orthorhombic ScP₅O₁₄(001) surface (Pnma) by r2SCAN => VBM depth below vacuum 7.87 eV
monoclinic Ni₄ZnO₅(312̄) surface (C2/m) by r2SCAN => VBM depth below vacuum 4.79 eV
Mg2HgZn2Se5 (C2), (30-2) surface by r2SCAN => VBM depth below vacuum 6.09 eV
monoclinic yttrium oxide(201̄) surface by r2SCAN => VBM depth below vacuum 6.43 eV
cubic indium phosphide(110) surface (F4̄3m) by r²SCAN+rVV10 => VBM depth below vacuum 5.41 eV; vs measured: ionisation energy = 5.85 eV ((110) face, photoemission)
monoclinic InAsTe₃(001) surface (P2₁/m) by r2SCAN => VBM depth below vacuum 5.32 eV
Ca2AlPN4 (Pmmn), (001) surface by r2SCAN => VBM depth below vacuum 4.64 eV
monoclinic BeAg₂SiS₄(010) surface (Pc) by r²SCAN+rVV10 => VBM depth below vacuum 6.22 eV
monoclinic WNa₃N₃(010) surface (Cc) by r2SCAN => VBM depth below vacuum 2.23 eV
NaNb3O8 (P21/c), (001) surface by r2SCAN => VBM depth below vacuum 8.10 eV
orthorhombic V₄Y₃GdO₁₆(011) surface (C222) by r²SCAN+U => VBM depth below vacuum 7.55 eV
rhombohedral BiSb₃Te₆(0001) surface (R3̄m) by r²SCAN+rVV10 => VBM depth below vacuum 5.27 eV
BaCaZnP2 (Cmc21), (130) surface by r²SCAN+rVV10 => VBM depth below vacuum 3.05 eV
monoclinic barium carbide(101̄) surface (C2/c) by r2SCAN => VBM depth below vacuum 4.43 eV
calcite CaCO3 (R-3c), (10-14) surface by r²SCAN+rVV10 => VBM depth below vacuum 6.05 eV
K3BP2 (C2/c), (11-1) surface by r2SCAN => VBM depth below vacuum 3.17 eV
hexagonal LaTeF(101̄0) surface (P6₃/mmc) by r2SCAN => VBM depth below vacuum 4.70 eV
tetragonal Al₃CuSb₂Se₂(001) surface (P4̄m2) by r2SCAN => VBM depth below vacuum 5.49 eV
triclinic Rb₂Te₃O₇(11̄1) surface (P1̄) by r2SCAN => VBM depth below vacuum 5.12 eV
monoclinic SnCaCl₄(100) surface (C2/m) by r2SCAN => VBM depth below vacuum 6.91 eV
tetragonal Cu₂SrO₂(100) surface (I4₁/amd) by r²SCAN+U => VBM depth below vacuum 4.12 eV
Ca3N2 (Ia-3), (111) surface by r2SCAN => VBM depth below vacuum 2.38 eV
triclinic MoNdO₄Br(100) surface (P1̄) by r2SCAN (remark: 4f levels left out) => VBM depth below vacuum 7.95 eV
tetragonal La₂PbS₄(100) surface (I4̄2d) by r²SCAN+rVV10 => VBM depth below vacuum 5.03 eV